## tetragonal YCo4Sn4Ge2 (I-42m)
r2SCAN results
bulk modulus B_0: 121 GPa

## cubic VZn7 (Fm-3m)
r2SCAN results
bulk modulus B_0: 88 GPa

## CuBSeS (I212121)
r2SCAN results
bulk modulus B_0: 109 GPa

## monoclinic dinickel boride (C2/m)
r2SCAN results
bulk modulus B_0: 235 GPa
measured: Ni2B (I4/mcm): bulk modulus 236.8 GPa (powder, high-pressure X-ray diffraction)

## rhombohedral Zr3TaCo8 (R3m)
r2SCAN results
bulk modulus B_0: 181 GPa

## rhombohedral Ca4Pd2PtAg (R-3m)
r2SCAN results
bulk modulus B_0: 59 GPa

## cubic TiPdCuGa (F-43m)
r2SCAN results
bulk modulus B_0: 163 GPa

## orthorhombic Ho6Co2Ga (Immm)
r2SCAN results
bulk modulus B_0: 58 GPa

## BaNi12B6 (R-3m)
r2SCAN results
bulk modulus B_0: 173 GPa

## orthorhombic PdCu2Ag (Cmmm)
r2SCAN results
bulk modulus B_0: 151 GPa

## trigonal YPdPtAl (P-3m1)
r2SCAN results
bulk modulus B_0: 123 GPa

## tetragonal Ti5ZnIn4 (P4/mmm)
r2SCAN results
bulk modulus B_0: 101 GPa

## orthorhombic Sc3Mn4Ge4 (Immm)
r2SCAN results
bulk modulus B_0: 92 GPa

## orthorhombic WFe6Al5 (Cmmm)
r2SCAN results
bulk modulus B_0: 122 GPa

## Hf2ZrRu3 (P4/mmm)
r2SCAN results
bulk modulus B_0: 204 GPa

## La3Mn2Si2N3 (I4/mmm)
r2SCAN results
bulk modulus B_0: 115 GPa